Computed values

1. carbon dioxide (CO2) [R-3m, rhombohedral]: DFT (LDA) (remark: without LO-TO splitting) highest-frequency Γ mode without LO–TO splitting 2346 cm^-1; vs experiment: CO2 (alpha-CO2 (cubic), Pa-3): highest zone-centre phonon = 2344 cm⁻¹ (film, 65 K, infrared transmission spectroscopy)
2. H2AlI5 [P1]: DFT (LDA) (remark: without LO-TO splitting) highest-frequency Γ mode without LO–TO splitting 1680 cm^-1
3. BeCd2Zn2S5 [Imm2]: DFT (r2SCAN) (remark: without LO-TO splitting) highest-frequency Γ mode without LO–TO splitting 537 cm^-1
4. AgCu [P63/mmc, hexagonal], on the lattice of SnCu: BEEF-vdW (remark: without LO-TO splitting) highest-frequency Γ mode without LO–TO splitting 186 cm^-1
5. BaTiAs2 [P63/mmc, hexagonal], +3.6% biaxial strain in the (0001) plane: DFT-PBEsol (remark: without LO-TO splitting) highest-frequency Γ mode without LO–TO splitting 236 cm^-1
6. Hg2Zn2Se3Te [Cm]: Stillinger-Weber (force field) (remark: without LO-TO splitting) highest-frequency Γ mode without LO–TO splitting 305 cm^-1
7. InAl3N4 [P3m1, trigonal], at 8 GPa: DFT-PBEsol (remark: without LO-TO splitting) highest-frequency Γ mode without LO–TO splitting 846 cm^-1
8. ScInPbI6 [P312]: PET-OMat-S (machine-learned potential) (remark: without LO-TO splitting) highest-frequency Γ mode without LO–TO splitting 185 cm^-1
9. SrCaO4 [C2, monoclinic], -3% biaxial strain in the (001) plane: DFT (r2SCAN) (remark: without LO-TO splitting) highest-frequency Γ mode without LO–TO splitting 914 cm^-1
10. Ni5Pd [R32, rhombohedral]: DFT-PBEsol (remark: without LO-TO splitting) highest-frequency Γ mode without LO–TO splitting 291 cm^-1
11. TaWSi2C4 [P3m1, trigonal]: DFT (r2SCAN) (remark: without LO-TO splitting) highest-frequency Γ mode without LO–TO splitting 827 cm^-1
12. HgSc4As4S [R3m]: MACE-MPA-0 (machine-learned potential) (remark: without LO-TO splitting) highest-frequency Γ mode without LO–TO splitting 346 cm^-1
13. Pd2Cd5Au [Cmmm]: hybrid DFT (HSE06) (remark: without LO-TO splitting) highest-frequency Γ mode without LO–TO splitting 166 cm^-1
14. TiNb2Mo5 [I4/mmm]: PET-OMAD-S (machine-learned potential) (remark: without LO-TO splitting) highest-frequency Γ mode without LO–TO splitting 278 cm^-1
15. mercuric selenide (HgSe) [R3m, rhombohedral]: PET-MAD-S 1.6 (machine-learned potential) (remark: without LO-TO splitting) highest-frequency Γ mode without LO–TO splitting 175 cm^-1; vs experiment: HgSe (F-43m): highest zone-centre phonon = 133 cm⁻¹ (90 K, Raman scattering)
16. Sr3AlO [Pm-3m]: hybrid DFT (HSE06) (remark: without LO-TO splitting) highest-frequency Γ mode without LO–TO splitting 230 cm^-1
17. Sr3CuAg2As3 [R32, rhombohedral], -3% biaxial strain in the (10-10) plane, other dimensions held: PET-OMAD-S (machine-learned potential) (remark: without LO-TO splitting) highest-frequency Γ mode without LO–TO splitting 251 cm^-1
18. PbTi2SnO6 [R3m, rhombohedral]: DFT (r2SCAN) (remark: doubtful: the cells may differ in a second way, such as a distortion that only some of them made, so their differences needn't come from the stated change; without LO-TO splitting) highest-frequency Γ mode without LO–TO splitting 805 cm^-1
19. BaInAlGe2 [P3m1, trigonal]: PET-OMat-S (machine-learned potential) (remark: without LO-TO splitting) highest-frequency Γ mode without LO–TO splitting 217 cm^-1
20. Mg2PbSiPAs3 [P1, triclinic]: DFT-PBEsol (remark: without LO-TO splitting) highest-frequency Γ mode without LO–TO splitting 439 cm^-1
21. Ti2CuAl3 [R-3m, rhombohedral], +2.25% biaxial strain in the (11-20) plane, other dimensions held: DFT-PBEsol (remark: without LO-TO splitting) highest-frequency Γ mode without LO–TO splitting 516 cm^-1
22. disilicon dinitride oxide (Si2N2O) [Cmc21, orthorhombic]: DFT (r2SCAN) (remark: without LO-TO splitting) highest-frequency Γ mode without LO–TO splitting 1081 cm^-1
23. CuAlSnSe4 [I-4]: AM05 (remark: without LO-TO splitting) highest-frequency Γ mode without LO–TO splitting 355 cm^-1
24. ZrV2CuN [P4/mmm], on the lattice of ZrTi2CuN: hybrid DFT (HSE06) (remark: without LO-TO splitting) highest-frequency Γ mode without LO–TO splitting 615 cm^-1
25. AuCuZn [P3m1, trigonal]: MACE-MPA-0 (machine-learned potential) (remark: without LO-TO splitting) highest-frequency Γ mode without LO–TO splitting 189 cm^-1
26. K2HgSnSSe3 [Cm]: PET-OMAD-S (machine-learned potential) (remark: without LO-TO splitting) highest-frequency Γ mode without LO–TO splitting 302 cm^-1
27. Au2ZnSiTe4 [I-42m, tetragonal]: DFT (r2SCAN) (remark: without LO-TO splitting) highest-frequency Γ mode without LO–TO splitting 327 cm^-1
28. Sc2PBi [P63/mmc, hexagonal]: hybrid DFT (HSE06) (remark: without LO-TO splitting) highest-frequency Γ mode without LO–TO splitting 293 cm^-1
29. LaSc2H3At6 [Cm, monoclinic]: rVV10 (remark: without LO-TO splitting) highest-frequency Γ mode without LO–TO splitting 885 cm^-1
30. LaScIn2O6 [R-3, rhombohedral], -1.6% uniaxial strain along [11-20]: DFT-PBEsol (remark: without LO-TO splitting) highest-frequency Γ mode without LO–TO splitting 587 cm^-1
31. BCl [P42/nmc], at 0.5 GPa: r²SCAN+D3(BJ) (remark: without LO-TO splitting) highest-frequency Γ mode without LO–TO splitting 1380 cm^-1; vs experiment: BCl (P42/nmc) at ambient pressure: highest zone-centre phonon = 1302 cm⁻¹ (Raman and infrared spectroscopy)
32. SrNiSeO6 [P312, trigonal], at 2 GPa: DFT (LDA) (remark: without LO-TO splitting) highest-frequency Γ mode without LO–TO splitting 727 cm^-1